DFT (LDA) gives TiReS₃Se (P3m1) a total magnetic moment per atom of 0.0 μB/atom.

AM05 gives Ba₂CuMoSe₆ (I4/m) a total magnetic moment per atom of 0.1 μB/atom.

DFT (PBE) predicts that GaVCSi (P3m1) has a total magnetic moment per atom of 0.1 μB/atom.

DFT (r2SCAN) predicts that Lu₂MnNiO₆ (P2₁/c) has a total magnetic moment per atom of 0.5 μB/atom. Experiment gives it a saturation moment per atom of 0.52 μB (2.5 K, magnetometry).

PBE+rVV10L gives B2 MnNi (+2.4% biaxial strain in the (110) plane) (remark: not the ground state) a total magnetic moment per atom of 0.0 μB/atom.

DFT (PBEsol) gives AgCrSeTe (R3m) (+1.5% biaxial strain in the (0001) plane) a total magnetic moment per atom of 0.8 μB/atom.

MS2 predicts that L12 Fe₃Ni (on the lattice of Fe3Ga) has a total magnetic moment per atom of 2.2 μB/atom.

DFT (LDA) predicts that TiMoN₂ (P3m1) has a total magnetic moment per atom of 0.0 μB/atom.

SCAN gives FeYAsS (P4/nmm) (spins alternating (100) planes) a total magnetic moment per atom of 0.0 μB/atom.

DFT (r2SCAN) predicts that KCdFeF₆ (Imma) has a total magnetic moment per atom of 0.0 μB/atom.

LDA (VWN) predicts that Co3Te4 (Fd-3m) (+3% biaxial strain in the (001) plane) has a total magnetic moment per atom of 0.0 μB/atom.

DFT (PBE) gives a sheet of HfVS₄ (+1.6% uniaxial strain in its plane, at right angles to a shortest lattice vector, other dimensions held) a total magnetic moment per atom of 0.2 μB/atom.

SCAN predicts that Sr₂RuNbO₆ (P4/mmm) has a total magnetic moment per atom of 0.1 μB/atom.

DFT (PBEsol) predicts that B20 MnSi (P213) (+3% uniaxial strain along [110]) has a total magnetic moment per atom of 0.5 μB/atom. As measured, unstrained MnSi (cubic B20, P213) has a saturation moment per atom of 0.2 μB (single crystal, SQUID magnetometry).

rSCAN gives orthorhombic chromium(III) vanadate a total magnetic moment per atom of 0.5 μB/atom.

PBE+D3(BJ) gives Ta₃VS₈ (P3m1) a total magnetic moment per atom of 0.1 μB/atom.

optB86b-vdW+U gives Fe₂OSe (Cmmm) (+1% biaxial strain in the (001) plane) a total magnetic moment per atom of 0.0 μB/atom.

PBE+U gives CaMg₂Fe₂O₅ (Cm) a total magnetic moment per atom of 0.0 μB/atom.

DFT (PBEsol) gives inverse spinel triiron tetraoxide (+1.2% biaxial strain in the (001) plane) (remark: not the ground state) a total magnetic moment per atom of 1.9 μB/atom. As measured, unstrained Fe3O4 (Fd-3m) has a saturation moment per atom of 0.586 μB (approximate).

PBEsol+U predicts that LiCrAsBr (P3m1) has a total magnetic moment per atom of 0.8 μB/atom.

DFT (r2SCAN) gives NaLiNi₂F₇ (C2/m) a total magnetic moment per atom of 0.2 μB/atom.

DFT (PBE) gives titanium disilicide (Fm3̄m) a total magnetic moment per atom of 0.1 μB/atom.

PBE+U gives CuCrVO₄ (Imma) a total magnetic moment per atom of 0.0 μB/atom.

DFT (PBEsol) gives Co (Fm-3m) a total magnetic moment per atom of 1.6 μB/atom. Measurements on it find a saturation moment per atom of 1.74 μB (fcc, saturation magnetization).

WC gives TiNbO₄ (I4̄m2) (+0.8% uniaxial strain along [110]) a total magnetic moment per atom of 0.1 μB/atom.

MS2 gives BiRuFe₂O₆ (R3) a total magnetic moment per atom of 0.2 μB/atom.

SCAN gives Ru₆Ge₂Si (P6̄) (on the lattice of Pd6Ge2Si) a total magnetic moment per atom of 0.4 μB/atom.

DFT (PBE) gives a sheet of SbVS₄ (on the lattice of SbVSe4) a total magnetic moment per atom of 0.1 μB/atom.

r2SCAN+rVV10 predicts that TiBiFe₂O₆ (R3) (remark: not the ground state) has a total magnetic moment per atom of 0.9 μB/atom.

DFT (PBEsol) gives MnZrO₃ (R3̄) (+0.8% uniaxial strain along [1-100]) a total magnetic moment per atom of 0.0 μB/atom.

RPBE predicts that PtPdMn₄ (R3̄m) (remark: not the ground state) has a total magnetic moment per atom of 2.9 μB/atom.

DFT (PBE) gives Fe₂Co₃PdNi₂ (Pmm2) a total magnetic moment per atom of 1.5 μB/atom.